HfGeZr2O8 [P1], +1.5% uniaxial strain along [100]
functional: SCAN
calculated smallest direct gap: 4.385 eV

stishovite (SiO2) [P4_2/mnm, #136]
functional: HSE06
calculated smallest direct gap: 7.191 eV
measured: optical gap = 8.75 eV (single crystal, 290 K, optical absorption threshold)

Hf2ZrS6, two-dimensional structure, isotropic in-plane strain of -0.75%
functional: HSEsol
calculated band gap: 1.76 eV

zinc-blende ScN
functional: SevenNet-l3i5 (machine-learned potential)
formation energy: -1.65 eV/atom
measured: ScN (Fm-3m): formation enthalpy = -68 kcal/mol (298 K)